Compound	Space group	measured	Functional	Remark	Result
matlockite-type BaClF	P4/nmm, tetragonal	-	vdW-DF-cx	-	formation energy -3.46 eV/atom
KInS2	C2/c, monoclinic	-	optB88-vdW	-	formation energy -1.05 eV/atom
D022 TiAl3	-	-	r2SCAN0	-	volume 15.5 Å³/atom
CsCl-type RuGa	-	formation enthalpy -70.8 kJ/mol (give or take 0.024, by direct synthesis calorimetry)	r2SCAN+D3	-	formation energy -0.35 eV/atom
B4C	Cm, monoclinic	B4C (R-3m): shear modulus 183 GPa (ceramic, sintered and HIPed, porosity below 0.5%, 22.5 mass% C (slight carbon excess)), Young's modulus 450 GPa (technical ceramic), Poisson's ratio 0.187 (ceramic, 298 K, hot-pressed, 97% purity, about 99% dense, unstressed, ultrasonic pulse-echo)	r2SCAN	-	isotropic shear modulus 213 GPa; isotropic Young's modulus 496 GPa; isotropic Poisson's ratio 0.163
tetragonal KN3	I4/mcm	-	r2SCAN+rVV10	-	theoretical least direct gap 4.67 eV
Tl2BiP2S7	C2/c, monoclinic	volume 25.30 Å³/atom (175 K, diffraction)	revPBE	it relaxed far from the starting structure	volume 31.6 Å³/atom
YCu2	Imma, orthorhombic	-	PET-MAD (a learned potential that was trained on r2SCAN), at its own relaxed structure and not DFT's	-	formation energy -0.25 eV/atom